First-principles data

When rock salt NaBr in Fm3̄m, no. 225 is calculated with AM05, the cell volume per atom is 27.0 A^3/atom. Measurements on it find a volume of 26.64 Å³/atom (diffraction). We ran PBEsol on LuBi2 in Cmce and found that its cell volume per atom is 28.3 A^3/atom. When Fe1 Mn2 Pd3 in Cmmm, no. 65 is calculated with PBEsol, the cell volume per atom is 13.9 A^3/atom. We ran SevenNet-0 (machine-learned potential) on ordered PtSi₀.₅Ge₀.₅ in Pmc2₁, no. 26 and found that its cell volume per atom is 16.4 A^3/atom. We ran PET-OMAD-S (machine-learned potential) on Al4 As1 N3 in Pmm2, no. 25 and found that its cell volume per atom is 12.7 A^3/atom. We ran PBE on As2 In3 P1 in P3m1, no. 156 and found that its cell volume per atom is 28.5 A^3/atom. When ordered Ta₀.₅Nb₀.₅C in Pmmn, no. 59 is calculated with SevenNet-l3i5 (machine-learned potential), the cell volume per atom is 11.4 A^3/atom. We ran PBE on Ba2RuTaO6 in Fm-3m and found that its cell volume per atom is 13.6 A^3/atom. We ran PBE on C6 Hf1 Ta5 in P3̄m1, no. 164 and found that its cell volume per atom is 11.4 A^3/atom. We ran PBE on Ca1 Zn2 in P6₃/mmc, no. 194 and found that its cell volume per atom is 20.3 A^3/atom. When S9 Ta2 Te2 in Fdd2, no. 43 is calculated with MACE-MPA-0+D3(BJ) (machine-learned potential), the cell volume per atom is 23.1 A^3/atom. We ran PET-MAD-S 1.6 (machine-learned potential) on ScIn4AlN6 in Cm (+2% uniaxial strain along [100]) and found that its cell volume per atom is 14.6 A^3/atom.